Simulation summary

We ran LDA on cubic AlNi4Sb (F-43m) (same cell size and shape as MgNi4Sb) and found that its calculated bandgap energy is 0.0 eV. When trigonal Hf2ZrS3Se3 (P3m1) is calculated with LDA, the mean atomic volume is 22 Å³ per atom. We ran PET-OMat-S (machine-learned potential) on MgTaRh2 (P4/mmm) and found that its E_f is -0.6 eV atom⁻¹. We ran PBEsol on HSE06 bands with spin–orbit coupling on tetragonal ordered In0.5Ga0.5N (P-4m2) (at a pressure of 10 GPa) and found that its electron mobility (directional average, 300 K) is 2393 cm²/(V s), its basal-plane electron mobility at 300 K is 2461 cm²/(V s), its μn (∥ c, T = 300 K) is 2259 cm²/(V s), its p-type carrier mobility at 300 K (orientational average) is 131.3 cm²/(V s), its in-plane (ab) hole mobility at 300 K is 137.5 cm²/(V s) and its 300 K hole mobility along the crystallographic c axis is 119.0 cm²/(V s). When trigonal Ba3P2O2S6 (P-3m1) is calculated with PBEsol, the lowest zone-centre optic mode frequency (negative when imaginary) is -37.62 cm^-1, the ⟨ε∞⟩ is 4.680 and the orientationally averaged refractive index in the long-wavelength limit is 2.163. When GaAl5N6 (P31m) is calculated with PET-OMAD-S (machine-learned potential), the c44 is 100.5 GPa, the Hill-averaged Poisson ratio is 0.255, the hardness (Vickers, empirical estimate) is 17.01 GPa, the longitudinal sound velocity vl (polycrystalline) is 9.539 km/s, the polycrystalline shear wave velocity is 5.473 km/s and the Debye temperature ΘD from the average sound velocity is 823.4 K. When TaVRu2 (P4/mmm) is calculated with r2SCAN (remark: without LO-TO splitting), the top zone-centre optical mode is 246 cm^-1. We ran PBEsol on tetragonal Hf2AuCu (P4/mmm) and found that its c13 is 145.2 GPa, its c33 is 170.3 GPa, its c44 is 41.35 GPa, its Drude ħω_p (rms average over x, y and z) is 4.191 eV, its intraband plasma frequency ωp (E ∥ ab) is 4.147 eV and its ωp ∥ c is 4.278 eV. When hexagonal HfZrCN (P-6m2) is calculated with r2SCAN, the resistivity ρ at 300 K is 35 μΩ cm. When hexagonal AsSBr (P63mc) is calculated with DD-PBE0, the calculated bandgap energy is 1.8 eV. Measurements on AsSBr (phase not stated) find an optical gap of 2.67 eV (absorption edge). When rhombohedral Ga7AlAs7Sb (R3m) is calculated with PBEsol, the mean atomic volume is 23 Å³ per atom. We ran r2SCAN+SOC on Y2Au3Zn (R-3m) and found that its E_f is -0.6 eV atom⁻¹. We ran LDA on Na2HgTe2 (I4/mmm) and found that its conduction-band effective mass is 0.22 mₑ. We ran HSE06+D3 on PCl3 (P63) (at 1.5 GPa) and found that its calculated minimum direct band gap is 5.063 eV. When stannite Cu2ZnGeTe4 is calculated with HSEsol, the mean atomic volume is 26 Å³ per atom. When KTlTeSe4 (Cm) is calculated with PBEsol (remark: without LO-TO splitting), the top zone-centre optical mode is 233 cm^-1. When orthorhombic MoV3C4 (Pmm2) is calculated with PBEsol, the Debye temperature ΘD from the average sound velocity is 469.0 K. We ran PBEsol on Li2BeGeSe4 (I-4) and found that its mean atomic volume is 21 Å³ per atom. We ran PBEsol on tetragonal In2Al3PAs4 (I-4m2) (at a pressure of 8 GPa) (remark: without LO-TO splitting) and found that its top zone-centre optical mode is 449 cm^-1. When orthorhombic InSbS3 (Pmn21) is calculated with r2SCAN+D3(BJ), the conduction-band effective mass is 0.44 mₑ. When tetragonal Ga2AlPAs2 (I-4m2) (biaxially strained by +0.8% in the (001) plane) is calculated with HSE06, the calculated bandgap energy is 2.0 eV. We ran HSE06 on zinc-blende AlP (F-43m) and found that its calculated bandgap energy is 2.3 eV. Measurements on AlP (F-43m) find a band gap of 2.45 eV (zincblende, 298 K, indirect). When delafossite RhPdO2 (-1% [11-20] uniaxial strain) is calculated with PBEsol+DMFT, the calculated bandgap energy is 0.0 eV. Measurements on unstrained RhPdO2 (R-3m) find a band gap of 0 eV (metallic, no gap). When spinel ZnGa2O4 (+1.5% [110] uniaxial strain) is calculated with r2SCAN (remark: without LO-TO splitting), the top zone-centre optical mode is 703 cm^-1. In experiments on unstrained ZnGa2O4 (Fd-3m), the highest zone-centre phonon is 706 cm⁻¹ (powder, Raman).